Simulation summary

- rhombohedral Mn13V2O30 (R-3, no. 148): r2SCAN+U+rVV10 density 4.00 g/cm³, energy above competing phases 99 meV/atom
- rhombohedral PbHfO3(01-12) surface (R3c, no. 161): r2SCAN+rVV10 surface energy 1.26 J/m²
- pyrochlore Ca2Ta2O7: r²SCAN static permittivity 62.1 [lab value: Ca2Ta2O7 (monoclinic weberite polytype): static permittivity = 22.6 (ceramic, microwave frequency, corrected for porosity)]
- hexagonal SmPd2Al3 (P6/mmm, no. 191): r²SCAN volume 17.8 Å³ per atom [lab value: volume = 17.76 Å³/atom (diffraction)]
- orthorhombic Ca(N3)2 (Fddd, no. 70): r²SCAN volume 13.2 Å³ per atom
- Sb2Te3 (Pnma): HSE06+D3 volume 30.5 Å³ per atom [lab value: Sb2Te3 (R-3m): volume = 31.97 Å³/atom (302 K, diffraction)]
- monoclinic BiMg6ScO9 (P2_1/m, no. 11): r2SCAN+U energy of formation -2.86 eV per atom
- orthorhombic Mo20FeSi42 (Immm, no. 71): HSE calculated band gap 0.00 eV
- Ba2ZrSe2S2 (I4/mmm): HSE net moment 0.00 μB per atom
- rhombohedral Li3Sr3Nd3Mg17Zn3 (R3m, no. 160): r²SCAN density 3.03 g/cm³, states at Fermi level 0.599 per eV per atom
- tetragonal LaNiGa3(112) surface (I4mm, no. 107): RPBE adsorption energy of H by RPBE -0.27 eV, adsorption energy of OH by RPBE -0.76 eV, adsorption energy of H less that of OH by RPBE 0.50 eV
- triclinic GaGeH3CO3 (P-1, no. 2): r2SCAN+D4 shear modulus 10 GPa, Young's modulus 25 GPa
- orthorhombic ZnBe2Te3 (Cmc2_1, no. 36), Sb incorporated on the Te sublattice (SbTe): r2SCAN+rVV10, against HSE06's band edges defect's acceptor level, above the valence-band top 0.46 eV, defect's deepest level, from the nearer band edge 0.46 eV
- cubic Zn3Si7P6 (I-43m, no. 217): r²SCAN energy of formation 0.26 eV per atom
- triclinic LiSr2Mg2AlN4 (P1, no. 1): r²SCAN shear modulus 67 GPa, Young's modulus 164 GPa
- monoclinic Nb4CoGa (Pm, no. 6): r²SCAN density 8.58 g/cm³, energy above competing phases 33 meV/atom, cohesive energy 5.75 eV/atom, states at Fermi level 0.78 per eV per atom